DFT results

As measured, unstrained FeAl (Pm-3m) has a volume of 12.32 Å³/atom (diffraction). We ran PBEsol on FeAl intermetallic (Imma, #74) (ε_biax = +3% in the (001) plane) and found that its volume per atom is 12.7 Å³ per atom.
In experiments on InVO4 (Cmcm), the volume is 13.53 Å³/atom (diffraction). When InVO4 (I41/a) is calculated with PET-OMAD-S (machine-learned potential), the volume per atom is 10.9 Å³ per atom.
As measured, SnO2 (P42/mnm) has a volume of 11.91 Å³/atom (diffraction). We ran PET-MAD-S 1.6 (machine-learned potential) on the tin oxide SnO2 (Pbca, #61) and found that its volume per atom is 12.7 Å³ per atom.
We ran PBEsol on the zirconium titanium tungsten carbide Zr2Ti3WC6 (P4/mmm, #123) and found that its volume per atom is 10.9 Å³ per atom.
When In4NPAs2 (P3m1, #156) (ε_biax = +1.5% in the (10-10) plane) is calculated with r²SCAN, the volume per atom is 24.8 Å³ per atom.
We ran PBEsol on Rb2PoBr6 (I4/m) and found that its volume per atom is 35.4 Å³ per atom.
When BaCaMg2Au4Sn2 (C222, #21) is calculated with HSE06, the volume per atom is 24.5 Å³ per atom.
When Pb3ZnSe4 (I-42m) is calculated with HSE06, the volume per atom is 35.2 Å³ per atom.
We ran LDA on LaScGeO5 (C2/c, #15) and found that its volume per atom is 12.9 Å³ per atom.
We ran PET-OMat-S+D3(BJ) (machine-learned potential) on CdZn3O4 (Pmm2) and found that its volume per atom is 13.1 Å³ per atom.
We ran AM05 on NbWAu2 intermetallic (Pmmm, #47) and found that its volume per atom is 16.3 Å³ per atom.
In the lab, In2O3 (R-3c) at ambient pressure shows a volume of 12.61 Å³/atom (diffraction). When In2O3 (P63/mmc) (at 2 GPa) is calculated with r²SCAN, the volume per atom is 13.3 Å³ per atom.